Simulation summary

| Formula | Space group | System | Method | Remark | Result | expt. |
|---|---|---|---|---|---|---|
| Ba2SnZrO6 | P4/mmm | - | PBEsol+U | doubtful | harmonic mean of the directional hole effective masses 1.324 m_0 | - |
| NaSn5 | P-421m | - | DFT (PBEsol) | - | computed band gap 0.0 eV | - |
| Ti3W2Si3 | P63/mcm | - | MACE-MPA-0 (machine-learned potential) | - | cell volume per atom 15 A^3/atom | - |
| 2H-AlN | - | under biaxial strain of +0.8% in the (10$\bar{1}$0) plane | hybrid DFT (HSE06) | - | computed band gap 5.5 eV | unstrained AlN (wurtzite, P63mc): band gap 6.2 eV (300 K, direct) |
| HfNbNO3 | P21 | -1.5% biaxial strain in the (001) plane | SevenNet-l3i5 (machine-learned potential) | - | cell volume per atom 11 A^3/atom | - |
| Mn$_2$Li$_2$PAs | P4mm | - | DFT (PBE) | - | formation enthalpy -0.6 eV/atom | - |
| CoNi2WO6 | R3 | at 2 GPa | PBEsol+U | - | magnetic moment 0.3 μ_B/atom | - |
| sillimanite (Al$_2$SiO$_5$) | - | under biaxial strain of -1.5% in the (100) plane | SevenNet-0 (machine-learned potential) | - | energy difference ΔE with respect to the unstrained lattice 4.380 meV per atom; direction-averaged in-plane stress σ$_{ip}$ (positive for tension) -4.401 GPa | - |
| V2InO5 | Pmmn | - | DFT (r2SCAN) | - | magnetic moment 0.4 μ_B/atom | - |
| HgPbSeTe | R3m | - | DFT (PBE) | - | elastic constant C$_{11}$ 35.91 GPa; elastic constant C$_{12}$ 29.87 GPa; elastic constant C$_{13}$ 27.91 GPa; elastic constant C$_{33}$ 35.01 GPa; elastic constant C$_{44}$ -2.60 GPa | - |
| IrNi5Cu2Al8 | Cmmm | - | SevenNet-l3i5 (machine-learned potential) | - | G$_{Hill}$ 31.78 GPa; isotropic Young's modulus in the Voigt–Reuss–Hill (VRH) scheme 89.30 GPa; polycrystalline Poisson's ratio ν (Hill average) 0.405; polycrystalline longitudinal sound velocity 5.393 km s⁻¹; v$_t$ (polycrystal) 2.156 km s⁻¹; Debye temperature from elastic constants 312.6 K | - |
| Al$_4$C$_2$Sn | R3m | - | DFT (LDA) | doubtful: it includes the strain energy of another functional's geometry | formation enthalpy 0.1 eV/atom | - |
| Hg$_6$SeTe$_5$ | P3m1 | - | DFT (LDA) | doubtful: it includes the strain energy of another functional's geometry | formation enthalpy -0.1 eV/atom | - |
| Ta4VC5 | R-3m | -1% biaxial strain in the (0001) plane | DFT (PBE) | - | ε$_⊥$ (normal to the (0001) plane) 0.753 % | - |
| CuBaSF | P4/nmm | - | r2SCAN+D3(BJ) | - | CBM effective mass 0.48 m_0 | - |
| Mg$_2$STe | P3m1 | - | DFT (PBEsol) | - | bulk modulus B$_0$ 44 GPa | - |
| MgCaSi$_2$O$_6$ diopside | - | - | DFT (PBE) | - | cell parameter a 9.892 Å; lattice constant b 9.027 Å; lattice constant c 5.332 Å; density ρ 3.150 g/cm³; mean distance to the closest neighbouring atom 1.745 Å; angle β between the conventional lattice vectors a and c 106.5 deg | a = 9.747, b = 8.932, c = 5.249 Å (powder XRD, on the paper's own axes), density 3.277 g/cm³ (diopside, single crystal, 298 K, X-ray density) |
| AgAl3 | I4/mmm | - | DFT (PBEsol) | - | near-Fermi-level density of states (DOS, window half-width ≈ 0.2 eV) 0.329 states/eV per atom; average Fermi velocity 13.33 10⁵ m/s; Drude plasma energy ħω_p averaged over directions 10.16 eV; bare in-plane plasma frequency ω$_p$,ab 10.33 eV; unscreened plasma frequency along c 9.815 eV; product of resistivity and electron mean free path, averaged over directions 6.714 10⁻¹⁶ Ω m² | - |
| Pb$_2$SSe | P4/mmm | - | DFT (PBEsol) | - | Debye temperature from elastic constants 218.2 K | - |
| Co$_8$MoNb$_2$Ti | P$\bar{4}$m2 | under biaxial strain of -1% in the (100) plane | DFT (PBE) | - | magnetic moment 0.3 μ_B/atom | - |
| SbBN$_2$ | P$\bar{6}$m2 | - | rVV10 | - | near-Fermi-level density of states (DOS, window half-width ≈ 0.2 eV) 0.420 states/eV per atom | - |
| GaGeTe | - | sheet | DFT (PBE) | - | CBM effective mass 0.05 m_0 | - |
| InSc$_2$Y$_2$N$_5$ | R3m | under biaxial strain of -4.5% in the (11$\bar{2}$0) plane | AM05 | - | cell volume per atom 12 A^3/atom | - |
| RuCo$_3$GeSi$_3$ | R3 | - | SevenNet-l3i5 (machine-learned potential) | - | lowest optical phonon frequency at Γ (imaginary shown as negative) 128.0 cm^-1 | - |